Computed values

With r2SCAN, we obtain for tetragonal ZnPd4Sr2Si3 (P-4m2, #115) a calculated band gap of 0.00 eV.
Calculations on FrGaP (Immm) with HSE06 yield a calculated band gap of 0.25 eV.
With HSE06, we obtain for CsMgCl3 (P63/mmc) a calculated band gap of 6.80 eV. When it is measured, the band gap is 8.5 eV.
With HSE06, we obtain for orthorhombic SmSBr (Pmmn, #59) (remark: 4f levels left out) a calculated band gap of 3.69 eV.
With HSE06, we obtain for triclinic C14H12O4 (P-1, #2) a calculated band gap of 3.44 eV.
Calculations on MgCr2S4 (P-3m1) with r2SCAN+rVV10 yield a calculated band gap of 0.78 eV.
Calculations on VCrFeAl (F-43m) with HSE06 yield a calculated band gap of 0.00 eV.
With HSE06, we obtain for Bi2MnFeO6 (P1) a calculated band gap of 2.72 eV.
Calculations on tetragonal NbSmNaKO5 (P4/nmm, #129) with HSE06 (remark: 4f levels left out) yield a calculated band gap of 4.96 eV.
Calculations on triclinic C9H12LiNO3 (P-1, #2) with HSE06 yield a calculated band gap of 4.77 eV.
With HSE06, we obtain for monoclinic NpTl3K2S6 (C2/m, #12) a calculated band gap of 1.70 eV.
Calculations on monoclinic NiLiSi4O10 (P2/c, #13) with r2SCAN+U yield a calculated band gap of 1.79 eV.
With HSE06, we obtain for rhombohedral RbK3O6 (R-3c, #167) a calculated band gap of 0.00 eV.
Calculations on trigonal K4H3Br (P-3m1, #164) with HSE06 yield a calculated band gap of 4.27 eV.
With HSE06, we obtain for PtSc7Cl12 (R-3) a calculated band gap of 1.19 eV.
Calculations on trigonal Mn2AgI6 (P-31m, #162) with HSE06 yield a calculated band gap of 0.00 eV.
With r2SCAN+U, we obtain for CaNiSc4O8 (R3m) a calculated band gap of 4.12 eV.
With HSE06, we obtain for PbBi2Se2S2 (R-3m) a calculated band gap of 0.87 eV.
With HSE06, we obtain for ZnCoGeO4 (P4122) a calculated band gap of 3.09 eV.
Calculations on triclinic Y2As4O9 (P-1, #2) with HSE06 yield a calculated band gap of 4.38 eV.
Calculations on monoclinic Sr2GeSe4 (P2_1, #4) with HSE06 yield a calculated band gap of 2.60 eV. Experiment gives Sr2GeSe4 (Ama2) a band gap of 2.0 eV (optical).
Calculations on CuCrTe4 (C2/m) with HSE06 yield a calculated band gap of 0.00 eV.
Calculations on trigonal MnAgCaCl6 (P-31c, #163) with HSE06 yield a calculated band gap of 0.00 eV.
With r2SCAN, we obtain for orthorhombic Ni10YSr (Pmmm, #47) a calculated band gap of 0.00 eV.
With HSE06, we obtain for trigonal ScLuCs2S4 (P-3m1, #164) a calculated band gap of 2.80 eV.
With HSE06, we obtain for Na3Zn2SbO6 (C2/m) a calculated band gap of 3.99 eV.
With HSE06, we obtain for orthorhombic Ta5Sr5O17 (Pnnm, #58) a calculated band gap of 0.00 eV.
Calculations on orthorhombic GaY4SbS9 (Aea2, #41) with HSE06 yield a calculated band gap of 3.16 eV. When GaY4SbS9 (orthorhombic) is measured, the band gap is 2.06 eV.
Calculations on monoclinic LaSr2RbBr8 (P2/m, #10) with HSE06 yield a calculated band gap of 5.20 eV.
With HSE06, we obtain for trigonal PbZnMgAs2 (P3m1, #156) a calculated band gap of 0.35 eV.
With HSE06, we obtain for tetragonal Bi4SnBa4 (P4_2/nmc, #137) a calculated band gap of 0.11 eV.
With HSE06, we obtain for orthorhombic N2H6AsF5 (Ama2, #40) a calculated band gap of 6.66 eV.